Computed values

V-Mo-Pt-Pd compound VMoPt$_{12}$Pd$_2$ (I4/mmm, No. 139); DFT (PBEsol); bulk elastic modulus 278 GPa
Fe$_4$As$_4$Te$_3$Se (P1, No. 1); r2SCAN meta-GGA (remark: doubtful); direction-averaged hole mass m$_h$ (harmonic mean) 1.226 m0
silver indium telluride AgInTe$_2$ (P3m1, No. 156); DFT-LDA; N(E) within ~0.2 eV of E$_F$ 0.191 states/eV per atom; mean Fermi speed 2.880 10⁵ m/s
Y$_2$GeO$_5$ (C2/c, No. 15); r2SCAN meta-GGA; theoretical width of the largest electronic gap close to E$_F$ 4.817 eV; theoretical highest occupied to lowest unoccupied eigenvalue gap 4.817 eV
USbBi (P4/nmm, No. 129); BEEF-vdW; N(E) within ~0.4 eV of E$_F$ 1.917 states/eV per atom; largest on-site spin moment 2.233 Bohr magnetons
Sn2Ge3SeTe4 (Imm2), (100) surface, 6.3 Å film; TM; electron affinity 4.5 eV
BaIrAlO6 (P312), (11-20) surface, 5.1 Å film; TM (remark: doubtful: it includes the strain energy of another functional's geometry); γ$_{surf}$ 0.7 J m⁻²
InGaAs2 (Amm2), (110) surface, 8.7 Å film; DFT-LDA; work function Φ 4.5 eV
Mg-La-Y compound Mg$_2$LaY$_2$ (Cmcm, No. 63), (001) surface plane, 11.0 Å slab; HSE06 hybrid DFT; theoretical energy band gap 0.0 eV
NaGeP (R3m, No. 160), neutral Na$_{i}$, 48-atom simulation cell, with respect to the elemental phases; DFT-LDA (remark: doubtful: it includes the strain energy of another functional's geometry); ΔE$_f$ 0.9 eV
manganese sulfide MnS$_2$ (P$\bar{3}$m1, No. 164), ultrathin sheet, 3-layer stack; HSE06 hybrid DFT (remark: doubtful); theoretical energy band gap 0.3 eV; vs observed: bulk MnS2 (Pa-3): band gap 2.0 eV (approximate value quoted from Zhou et al.)
wurtzite GaN (P63mc), Au substituting for Ga, 1 in 18; DFT (PBEsol); theoretical width of the largest electronic gap close to E$_F$ 0.788 eV; theoretical highest occupied to lowest unoccupied eigenvalue gap 0.000 eV; vs observed: undoped GaN (wurtzite, P63mc): band gap 3.45 eV (298 K)
Au2GaSn2 (Cmc21), (010) surface, 13.0 Å film; DFT-LDA; work function Φ 4.3 eV
Cs2InCrI6 (Fm-3m), (110) surface, 16.6 Å film; HSE06 hybrid DFT (remark: not the ground state); electron affinity 4.8 eV
CaSO$_4$ (I4$_1$/a, No. 88), neutral O$_{i}$, 24 atoms per supercell; r2SCAN meta-GGA; largest displacement magnitude among host-lattice atoms 0.404 angstrom
Pt3TeSSe4 (P3); r²SCAN+rVV10; N(E) within ~0.4 eV of E$_F$ 0.234 states/eV per atom
Cs2SrMnBr6 (P-3m1), (10-10) surface, 13.3 Å film; DFT (PBEsol); ionization energy 4.8 eV
Hf2S3Te (C2/m), sheet, 3 layers; rev-vdW-DF2 (remark: doubtful); ionization energy 5.3 eV
indium selenide In$_3$Se (R$\bar{3}$m, No. 166); DFT (PBEsol); N(E) within ~0.2 eV of E$_F$ 0.381 states/eV per atom; mean Fermi speed 9.279 10⁵ m/s
titanium niobium germanide TiNbGe (I4/mmm, No. 139), Sn$_{Nb}$, on 1 of 10 sublattice sites; r2SCAN meta-GGA; N(E) within ~0.4 eV of E$_F$ 0.543 states/eV per atom
Mg3Rh3In (R-3m); DFT (PBEsol); stiffness matrix element C33 177.9 GPa; stiffness matrix element C44 60.85 GPa; ν (Hill average) 0.269
titanium aluminum carbide Ti$_3$AlC (R$\bar{3}$m, No. 166), Br$_{C}$, on 1 of 7 sublattice sites; DFT (PBEsol); N(E) within ~0.4 eV of E$_F$ 0.855 states/eV per atom
Zn$_2$GaPN$_4$ (I$\bar{4}$, No. 82), (100) surface plane, 4.5 Å slab; HSEsol; theoretical energy band gap 1.8 eV
Y$_2$CI$_2$ (P$\bar{3}$m1, No. 164), ultrathin sheet, 2-layer stack; optB88-vdW; effective mass of electrons 0.32 m0